Computed values

## BiSbSeTe2 (Imm2, orthorhombic)
DFT (PBE) results
lattice constant a: 4.444 Å
lattice constant b: 6.288 Å
lattice constant c: 22.48 Å
density: 7.031 g/cm³
mean distance to the nearest neighbour: 3.067 Å

## NbWAl6 (P4/mmm), at 16 GPa
DFT (r2SCAN) results
lattice constant a: 3.705 Å
lattice constant c: 8.149 Å
density: 6.513 g/cm³
mean distance to the nearest neighbour: 2.620 Å
shortest distance from Al to its first shell of neighbours: 2.620 Å
longest distance from Al to its first shell of neighbours: 2.773 Å

## Ge3N4 (P31c), -2% biaxial strain in the (0001) plane
DFT (r2SCAN) results
lattice constant a: 8.057 Å
lattice constant c: 6.025 Å
density: 5.372 g/cm³
mean distance to the nearest neighbour: 1.819 Å
shortest distance from Ge to its first shell of neighbours: 1.809 Å
longest distance from Ge to its first shell of neighbours: 1.842 Å
experimental value: unstrained Ge3N4 (P31c): a = 8.202, c = 5.941 Å (powder); unstrained Ge3N4 (α, P31c): density = 5.25 g/cm³

## α-Sr2CrO4, under 6 GPa pressure
DFT (PBEsol) results
lattice constant a: 3.709 Å
lattice constant c: 12.38 Å
density: 5.678 g/cm³
mean distance to the nearest neighbour: 2.046 Å
mean distance from the Cr site to its 6 nearest neighbours: 1.889 Å
experimental value: Sr2CrO4 (I4/mmm) at ambient pressure: a = 3.819, c = 12.505 Å (powder XRD)

## cubic RbPbI3
DFT (PBEsol) results
lattice constant a: 6.230 Å
density: 4.625 g/cm³
mean distance to the nearest neighbour: 3.373 Å

## Cu2In3 (C2/m, monoclinic)
DFT (r2SCAN) results
lattice constant a: 5.682 Å
lattice constant b: 3.227 Å
lattice constant c: 10.74 Å
density: 8.066 g/cm³
mean distance to the nearest neighbour: 2.724 Å
β of the conventional cell: 99.72 °

## Pb2Hg3S5 (I-4m2, tetragonal), -3% equibiaxial strain in (001)
DFT (PBEsol) results
lattice constant a: 4.145 Å
lattice constant c: 32.83 Å
density: 6.928 g/cm³
mean distance to the nearest neighbour: 2.622 Å
shortest distance from Hg to its first shell of neighbours: 2.546 Å
longest distance from Hg to its first shell of neighbours: 2.548 Å

## Ba5CoCr4O14 (P-3m1, trigonal)
PBE+U results
lattice constant a: 5.776 Å
lattice constant c: 12.09 Å

## ordered Ni2Ge0.5Si0.5 (Pmc21, orthorhombic)
DFT (PBEsol) results
lattice constant a: 3.742 Å
lattice constant b: 7.108 Å
lattice constant c: 4.984 Å
density: 8.404 g/cm³
mean distance to the nearest neighbour: 2.319 Å

## alpha-quartz-type GaAsO4
DFT (PBE) results
lattice constant a: 5.115 Å
lattice constant c: 11.66 Å
density: 3.936 g/cm³
mean distance to the nearest neighbour: 1.740 Å
shortest distance from As to its first shell of neighbours: 1.716 Å
longest distance from As to its first shell of neighbours: 1.719 Å
experimental value: a = 5 Å (low quartz type), density = 4.2 g/cm³ (hexagonal, calculated from X-ray cell)

## V2AuAl4 (Cmcm, orthorhombic)
DFT (PBE) results
lattice constant a: 3.847 Å
lattice constant b: 29.38 Å
lattice constant c: 3.785 Å

## Na2PdC2 (P-3m1, trigonal)
DFT (PBEsol) results
lattice constant a: 4.459 Å
lattice constant c: 5.211 Å
density: 3.265 g/cm³
mean distance to the nearest neighbour: 1.952 Å
experimental value: a = 4.464 Å (powder diffraction)